Within r2SCAN meta-GGA, BaAgNiAl5 in C2/m (-0.75% uniaxial strain along [010]) is found to have a theoretical band gap of 0.00 eV.

Within HSE12, C₂₆H₁₂Se₈ in No. 2 is found to have a theoretical band gap of 2.37 eV.

Within HSEsol, TiHfPb₂O₆ in No. 225 is found to have a theoretical band gap of 3.52 eV.

Ge2BiO3 in C2/m was studied in HSE06 hybrid DFT, where its theoretical band gap equals 0.00 eV.

Within mBJ, ZnCd₂Mg₂Te₅ in No. 44 is found to have a theoretical band gap of 2.35 eV.

GaAlZnPtSc₄ in No. 160 was studied in vdW-DF2, where its theoretical band gap equals 0.00 eV.

Within DFT-LDA, Ca3SnO5 in I4/mcm is found to have a theoretical band gap of 1.09 eV.

rhombohedral graphite (C) in R-3m (+2% uniaxial strain along [0001]) was studied in TASK, where its theoretical band gap equals 0.00 eV. In the lab, unstrained C (phase not stated) shows a band gap of 5.47 eV (indirect).

TiZrGe₂O₈ in No. 82 (+1.2% (001) biaxial strain) was studied in TM, where its theoretical band gap equals 2.68 eV.

Within HSE12, LiAlSe₂ (lithium aluminum diselenide) in No. 122 is found to have a theoretical band gap of 4.22 eV. Measurements on LiAlSe2 (Pna21) find a band gap of 3.6 eV (powder, optical band gap).

NaLaIn2I6 in R3 (-4.5% uniaxial strain along [0001], other dimensions held) was studied in DFT (PBEsol), where its theoretical band gap equals 2.30 eV.

Mo₆BaKSe₆ in No. 174 (at the lattice parameters of KBaMo₆Te₆) was studied in HSE06 hybrid DFT, where its theoretical band gap equals 0.00 eV.